First-principles data

| Formula | Space group | System | Functional | Volume per atom [Å³/atom] | experiment |
|---|---|---|---|---|---|
| PbFe₂Ti | Fm3̄m, No. 225 | - | SCAN | 14.0 | - |
| ScRhTe | F-43m | - | HSE06 | 20.4 | - |
| ZrP₂ | P6/mmm, No. 191 | - | HISS | 16.0 | ZrP2 (Pnma): volume 16.69 Å³/atom (diffraction) |
| SnCdTeO₆ | P312, No. 149 | - | MACE-MPA-0 (machine-learned potential) | 13.5 | - |
| Ir2Ag5 | C2/m | - | vdW-DF3-opt2 | 16.4 | - |
| InMnSn | P4/nmm | - | MACE-MPA-0 (machine-learned potential) | 21.7 | - |
| BaB2SnO6 | R-3 | - | r2SCAN+SOC | 12.9 | - |
| Cu2ZnSiS4 | Pc | -1% uniaxial strain along [100] | PET-OMat-S (machine-learned potential) | 18.3 | unstrained Cu2ZnSiS4 (Pmn21): volume 18.26 Å³/atom (296 K, diffraction) |